Task: estimate the SevenNet-l3i5 (machine-learned potential) result for AuGa₂SnSr (Imm2).
Answer: E_f -0.52 eV per atom

Q: What does hybrid DFT (HSE06) give for GeSi (P4/nmm) (on the lattice of PdSi)?
A: The D(E) averaged from about 0.4 eV below to about 0.4 eV above E_F is 0.338 states/eV per atom.

Task: estimate the hybrid DFT (HSE06) result for Au₅Mo (Cmmm) (remark: not the ground state; without LO-TO splitting).
Answer: highest optical phonon frequency at Γ 167 cm⁻¹

Task: estimate the EV93 result for monoclinic tungsten diphosphide (+5.4% shear strain between [100] and [010]).
Answer: D(E) averaged from about 0.2 eV below to about 0.2 eV above E_F 0.291 states/eV per atom

Q: What does PET-MAD-S 1.6 (machine-learned potential) give for N₄Sc₂ZnZr (I4̄)?
A: The shear modulus (VRH average) is 46.98 GPa, the Young's modulus (Voigt–Reuss–Hill average) is 126.8 GPa, the elastic modulus C11 is 177.6 GPa, the elastic modulus C12 is 126.3 GPa, the elastic modulus C13 is 122.4 GPa and the elastic modulus C33 is 168.4 GPa.

Task: estimate the WC result for NbCo2Ni (P4/mmm).
Answer: D(E) averaged from about 0.2 eV below to about 0.2 eV above E_F 0.653 states/eV per atom, average v_F 2.421 10⁵ m/s, spin polarization around the Fermi energy -54.02 % and maximum atom-resolved spin moment 0.405 Bohr magnetons

Task: estimate the DFT (PBEsol) result for ilmenite-type magnesium metagermanate (R3̄).
Answer: lowest optical phonon frequency at Γ (imaginary shown as negative) 197.3 cm⁻¹, orientation-averaged phonon thermal conductivity at 300 K 15.40 W m-1 K-1, lattice thermal conductivity κ_⊥ (normal to c) at 300 K 16.56 W m-1 K-1, lattice thermal conductivity parallel to c (300 K) 13.10 W m-1 K-1 and average κ_L at 300 K (isotopically pure) 15.79 W m-1 K-1

Q: What does PET-OMat-S (machine-learned potential) give for Cd₄MgTe₅ (I4̄m2) (-3% biaxial strain in the (001) plane)?
A: The volume per atom is 35.2 Å^3/atom.

Task: estimate the EAM (force field) result for AgW₅ (Cmmm) (+2% biaxial strain in the (001) plane).
Answer: volume per atom 16.8 Å^3/atom

Task: estimate the DFT (PBEsol) result for C₂GaPZr₄ (P6̄m2) (remark: without LO-TO splitting).
Answer: highest optical phonon frequency at Γ 538 cm⁻¹

Q: What does N12 give for NiPtSi (P3m1) (+1.2% uniaxial strain along [1-100])?
A: The volume per atom is 13.0 Å^3/atom.

Task: estimate the DFT (r2SCAN) result for LaNa₂ScTe₄ (P2/m).
Answer: calculated density 4.791 g/cm³, mean distance to the closest neighbouring atom 3.089 angstrom, lattice constant a 7.722 angstrom, lattice constant b 4.442 angstrom, c 7.906 angstrom and angle between the a and c axes of the conventional cell 108.9 °

Q: What does MACE-MPA-0 (machine-learned potential) give for CaLa₂O₆Ti (C2/m) (remark: without LO-TO splitting)?
A: The highest optical phonon frequency at Γ is 662 cm⁻¹.

Q: What does DFT (r2SCAN) give for Ca2HgP2 (I4/mmm) (remark: doubtful: the gap is so narrow that the bands may be inverted)?
A: The effective mass of electrons is 0.64 m₀.

In experiments on PtTi (Pmma), a = 4.59 Å (powder, X-ray diffraction, on the paper's own axes).
Task: estimate the DFT (r2SCAN) result for B19 PtTi (Pmma) (+1% biaxial strain in the (001) plane).
Answer: lattice constant a 4.648 angstrom, lattice constant b 2.788 angstrom, c 4.817 angstrom, calculated density 12.92 g/cm³, mean distance to the closest neighbouring atom 2.737 angstrom and shortest Ti nearest-neighbour distance 2.737 angstrom

Task: estimate the DFT (PBEsol) result for NaCdSb (P63/mmc).
Answer: volume per atom 27.2 Å^3/atom

Task: estimate the HISS result for Al₆CoPt₄Rh (I4/mmm).
Answer: theoretical E_gap 0.00 eV

Task: estimate the HSE06+BSE result for InNbO4 (P2/c).
Answer: E_b^exc of the direct-exciton ground state 0.540 eV, lowest bright exciton energy 4.463 eV and n at 589 nm including e–h interaction 2.316

Q: What does vdW-DF3-opt2 give for wurtzite cadmium oxide (P6₃mc) (+1.5% biaxial strain in the (10-10) plane)?
A: The strain energy E_s is 1.578 meV per atom and the mean in-plane stress σ_∥ (positive = tensile) is 1.082 GPa.

Task: estimate the DFT (PBEsol) result for BiO₆SbSr₂ (R3̄) (remark: without LO-TO splitting).
Answer: highest optical phonon frequency at Γ 655 cm⁻¹

Task: estimate the DFT (r2SCAN) result for Al₂BGa₂P₅ (R3m).
Answer: lattice constant a 3.743 angstrom, c 46.25 angstrom, calculated density 3.187 g/cm³, mean distance to the closest neighbouring atom 2.246 angstrom, shortest P nearest-neighbour distance 1.974 angstrom and longest center-to-vertex distance in the P coordination polyhedron 2.358 angstrom

Task: estimate the rev-vdW-DF2 result for AlSCl (R3m) (remark: without LO-TO splitting).
Answer: highest optical phonon frequency at Γ 565 cm⁻¹

In experiments on unstrained Sr3Al2O6 (Pa-3), the band gap is 6.3 eV.
Q: What does mTASK give for Sr₃Al₂O₆ (tristrontium aluminate) (I4/mmm) (-0.8% biaxial strain in the (001) plane)?
A: The theoretical minimum direct energy gap is 4.245 eV.

Task: estimate the MACE-MPA-0 (machine-learned potential) result for Pb₅SrTe₆ (C2/m).
Answer: shear modulus (VRH average) 19.84 GPa, Young's modulus (Voigt–Reuss–Hill average) 50.50 GPa, ν_H 0.273, longitudinal wave speed c_L in a polycrystal 2.955 km s⁻¹, transverse elastic wave velocity in the polycrystal 1.652 km s⁻¹ and θ_D from the mean sound velocity 165.9 K

Q: What does DFT (LDA) give for CoGaMn₂ (P4mm)?
A: The D(E) averaged from about 0.2 eV below to about 0.2 eV above E_F is 1.042 states/eV per atom, the average v_F is 1.646 10⁵ m/s, the spin polarization around the Fermi energy is 30.71 % and the maximum atom-resolved spin moment is 2.808 Bohr magnetons.

Q: What does MACE-MPA-0 (machine-learned potential) give for Pb4Se2STe (Cmmm)?
A: The bulk modulus is 43 GPa.

Task: estimate the DFT (PBEsol) result for CrHf₂V₃ (R3̄m).
Answer: D(E) averaged from about 0.2 eV below to about 0.2 eV above E_F 1.486 states/eV per atom, shear modulus (VRH average) 34.12 GPa, Young's modulus (Voigt–Reuss–Hill average) 95.91 GPa, elastic modulus C11 212.0 GPa, elastic modulus C12 134.1 GPa and elastic modulus C13 150.1 GPa

Q: What does hybrid DFT (HSE06) give for Ag₂CdSe₄ (I4₁/a) (at 6 GPa)?
A: The theoretical minimum direct energy gap is 1.241 eV.

Task: estimate the DFT (PBEsol) result for Ti2AgAl3 (Cmmm) (+1.5% biaxial strain in the (010) plane).
Answer: theoretical E_gap 0.00 eV

Task: estimate the SevenNet-l3i5 (machine-learned potential) result for IrAg2Co3 (P2/m).
Answer: bulk modulus 156 GPa

Task: estimate the DFT (r2SCAN) result for AuCu₃Hg₄ (P4/mmm).
Answer: D(E) averaged from about 0.2 eV below to about 0.2 eV above E_F 0.275 states/eV per atom

Q: What does LAK give for CdNbPt2 (P4/mmm)?
A: The volume per atom is 17.7 Å^3/atom.